GW (G0W0@PBE) gives GaInSc₂O₆ (R3, no. 146) a calculated direct gap E_g,dir of 4.746 eV.

PBE+D3(BJ) gives AlB₃N₄ (Imm2, no. 44) (at 0.5 GPa) an a-axis lattice constant of 2.639 angstrom, a unit-cell parameter b of 12.50 angstrom, a c of 4.705 angstrom, a density of 2.471 g/cm^3, a mean nearest-neighbour (NN) spacing of 1.499 angstrom and a shortest Al–neighbor distance in the first coordination shell of 1.660 angstrom.

DFT-r2SCAN predicts that RuIrO4 (Cmmm) (-1.5% biaxial strain in the (100) plane) has a cell volume per atom of 10 Å³ per atom.

WC gives C15 ZrV2 (Fd-3m) an electronic DOS in a window of about ±0.2 eV centered on the Fermi energy of 1.871 states/eV per atom.

DFT (LDA) gives HgFe2S4 (Fd-3m) (remark: doubtful: it includes the strain energy of another functional's geometry) a ΔH_f of -0.5 eV per atom.

DFT-HSE06 gives Cu₃SbS₄ (I4̄3m, no. 217) (on the lattice of Na3SbS4) a calculated direct gap E_g,dir of 1.916 eV. Experiment gives unstrained Cu3SbS4 (famatinite, I-42m) a band gap of 0.74 eV (298 K).

revPBE predicts that rutile TiO2 (P42/mnm) (+2% uniaxial strain along [001]) has a cell volume per atom of 11 Å³ per atom. In experiments on unstrained TiO2 (P42/mnm), the volume is 10.40 Å³/atom (diffraction).

DFT-PBE predicts that L12 Pd₃Lu has an electronic DOS in a window of about ±0.2 eV centered on the Fermi energy of 0.565 states/eV per atom, a mean carrier speed at the Fermi energy of 4.153 10⁵ m/s, a Hill shear modulus of 58.65 GPa, a Young's modulus E in the Hill approximation of 153.7 GPa, an elastic stiffness c11 of 186.8 GPa and an elastic stiffness c12 of 109.0 GPa.